| Formula | Space group | System | Theory | Remark | Result | observed |
|---|---|---|---|---|---|---|
| Cu2SiGeAs2Te2 | R3m, #160 | superlattice with a 2 + 2 repeat | PET-OMat-S (machine-learned potential) | - | volume 25 Å³ per atom | - |
| Au2Cu | Cmcm | - | GGA-PBEsol | - | volume 15 Å³ per atom | - |
| CsTlPdSe2 | Imm2 | - | MACE-MPA-0+D3(BJ) (machine-learned potential) | - | energy of formation -0.6 eV per atom | - |
| MnCo2Ga4 | P4/mmm | - | GGA-PBEsol | - | net moment 0.2 μB per atom | - |
| CoSi | Pnma | - | AM05 | doubtful: it includes the strain energy of another functional's geometry | energy of formation -0.7 eV per atom | CoSi (cubic, P213): formation enthalpy = -100.5 kJ/mol |
| BiRhS | P213, #198 | - | vdW-DF2 | - | mean electron mass 0.45 electron masses | - |
| alpha-GaCuO2 | - | - | HSE | - | density 6.247 g/cm³; mean distance to the nearest neighbour 1.888 Å; lattice constant a 2.980 Å; lattice constant c 17.14 Å; mean distance from Ga to its 6 nearest neighbours 1.991 Å | density = 6.034 g/cm³ (X-ray), a = 2.977, c = 17.171 Å (delafossite) |
| Zr2InGa | Cmmm | - | r²SCAN+rVV10 | - | reflectance at 589 nm 47.91 %; refractive index at 589 nm 3.135; extinction coefficient at 589 nm 2.642; refractive index at 193 nm 1.591; extinction coefficient at 193 nm 2.594 | - |
| Sn2Ge2SeSTe2 | Pm, #6 | superlattice with a 1 + 1 repeat | GGA-PBEsol | - | volume 26 Å³ per atom | - |
| Pb3Se2I2 | C2/m | - | r²SCAN | - | calculated band gap 1.6 eV | - |
| InCl | Fm-3m, #225 | - | HISS | - | volume 33 Å³ per atom | InCl (P213): volume = 29.56 Å³/atom (diffraction) |
| Al2MoCrV2Nb2 | Pmn21, #31 | superlattice with a 2 + 2 repeat | r²SCAN | - | energy of formation -0.1 eV per atom | - |
| GaAlRh2 | R-3m, #166 | superlattice with a 2 + 2 repeat | PET-MAD-S 1.6 (machine-learned potential) | - | energy of formation -1.0 eV per atom | - |
| NbTaB4 | P6/mmm, #191 | superlattice with a 1 + 1 repeat | r²SCAN+SOC | - | volume 9 Å³ per atom | - |
| BaSrCd2Sb4 | P4/nmm | 2 + 2 superlattice | r²SCAN | - | energy of formation -0.7 eV per atom | - |
| PdCoGe2 | Pmc21, #26 | superlattice with a 1 + 1 repeat | r²SCAN | - | density of states within about 0.4 eV of the Fermi level 0.320 states/eV per atom | - |